Calculated properties

[DFT (PBEsol)] calcite-type VBO3: site-resolved spin magnetic moment of V = 1.55 μ_B
[revPBE] orthorhombic CsCu2I3 (space group Cmcm): unit-cell edge length a = 10.443 angstrom, unit-cell parameter b = 14.515 angstrom, length of lattice vector c = 6.638 angstrom [experimental value: a = 10.505, b = 13.147, c = 6.072 Å (diffraction, on the paper's own axes)]